DFT results

RPBE predicts that rock-salt YbTe (remark: without LO-TO splitting) has a highest zone-center phonon frequency of 100 cm-1. In experiments on it, the zone-centre TO phonon is 98 cm⁻¹ (IR).

r²SCAN0 gives rock-salt NaF (remark: without LO-TO splitting) a highest zone-center phonon frequency of 267 cm-1. When it is measured, the highest zone-centre phonon is 250.5 cm⁻¹.

r²SCAN+rVV10 predicts that B1 MnO (remark: without LO-TO splitting) has a highest zone-center phonon frequency of 245 cm-1. Experimentally, MnO (Fm-3m) has a highest zone-centre phonon of 267.8 cm⁻¹ (rock salt, paramagnetic, single crystal, 300 K, inelastic neutron scattering).

r²SCAN+U gives monoclinic CuO (space group C2/c) (remark: without LO-TO splitting) a highest zone-center phonon frequency of 648 cm-1. Experiment gives it a highest zone-centre phonon of 633.5 cm⁻¹ (monoclinic tenorite, powder, in situ Raman).